- ordered Sn₂.₅Ge₁.₅C (R3m), P = 4 GPa: PBEsol mean density of states in a window of roughly ±0.2 eV centred on EF 0.178 states/eV per atom
- GaIr₂Mg (P4/mmm), biaxially strained by -0.75% in the (100) plane: HSE06 mean density of states in a window of roughly ±0.2 eV centred on EF 0.205 states/eV per atom, mean Fermi velocity ⟨vF⟩ 11.31 10⁵ m/s, strain energy per atom 2.104 meV per atom, average in-plane stress (tensile positive) -3.249 GPa
- D03 GaFe₃, strained +6.75% in shear between [001] and [110]: PBEsol mean density of states in a window of roughly ±0.2 eV centred on EF 0.844 states/eV per atom, mean Fermi velocity ⟨vF⟩ 2.435 10⁵ m/s, DOS spin polarization near EF -39.23 %, largest atomic spin magnetic moment 2.403 μB, strain energy per atom 24.91 meV per atom, shear stress 10.42 GPa [measured: unstrained GaFe3 (Fm-3m): ordered moment 1.7 μB (for Fe)]
- Al₂Cu₃Ir (Cmmm): r2SCAN+rVV10 mean density of states in a window of roughly ±0.2 eV centred on EF 0.417 states/eV per atom
- Nb₃Hf (P4/mmm): r2SCAN+SOC mean density of states in a window of roughly ±0.2 eV centred on EF 1.612 states/eV per atom, mean Fermi velocity ⟨vF⟩ 4.318 10⁵ m/s
- NbMoSeTe3 (P3m1), -1.5% biaxial strain in the (0001) plane: rVV10 (remark: doubtful: two programs disagree under rVV10) mean density of states in a window of roughly ±0.2 eV centred on EF 0.589 states/eV per atom
- Sc₆Mg₂C (Fm-3m), fixed Mg₂Sc₆O cell: LAK mean density of states in a window of roughly ±0.2 eV centred on EF 0.837 states/eV per atom
- AlZn3 (R-3m): HISS mean density of states in a window of roughly ±0.2 eV centred on EF 0.233 states/eV per atom, mean Fermi velocity ⟨vF⟩ 15.93 10⁵ m/s